Computed values

We ran TM on Ag2HgSSnTe3 (space group Cm) and found that its volume per atom is 29.7 A^3/atom.
When Ba4O12PbZr3 (space group Im-3m) (-0.8% uniaxial deformation along [111]) is calculated with r2SCANh, the volume per atom is 14.9 A^3/atom.
When AlNaS2 (space group C2) is calculated with PET-OMat-S (machine-learned potential), the volume per atom is 33.3 A^3/atom.
We ran HISS+SOC on AgCu2Se4V (space group P-42m) and found that its volume per atom is 25.1 A^3/atom.
We ran PET-MAD-S 1.6 (machine-learned potential) on ordered In0.25Al0.75As (space group I4/mmm) and found that its volume per atom is 19.5 A^3/atom.
When KORb (space group R-3m) is calculated with HSE06, the volume per atom is 24.1 A^3/atom.
We ran PBEsol on NbNO (space group I41md) and found that its volume per atom is 13.0 A^3/atom. In the lab, NbNO (P21/c) shows a volume of 10.65 Å³/atom (diffraction).
We ran PBEsol on MgTa2O6 (space group P42/mnm) (+1.5% biaxial strain in the (001) plane) and found that its volume per atom is 11.6 A^3/atom. Experiment gives unstrained MgTa2O6 (P42/mnm) a volume of 11.38 Å³/atom (diffraction).
We ran vdW-DF on Ag3Te4V (space group P-43m) and found that its volume per atom is 35.2 A^3/atom.
When CPd2V2 (space group R-3m) is calculated with HSE06, the volume per atom is 12.2 A^3/atom.
We ran PBEsol on NiTi martensite (-2% uniaxial deformation along [100]) and found that its volume per atom is 13.2 A^3/atom. As measured, unstrained NiTi (P21/m) has a volume of 13.68 Å³/atom (diffraction).
When AlCa2NbO6 (space group I4/m) is calculated with PBEsol, the volume per atom is 11.0 A^3/atom.